Crystal  System  Method  Mean atomic volume [Å³ per atom]  observed
wurtzite BeO  ε_[0001] = -1.5%, uniaxial  SevenNet-l3i5 (machine-learned potential)  6.9  unstrained BeO (P63mc): volume 6.90 Å³/atom (diffraction)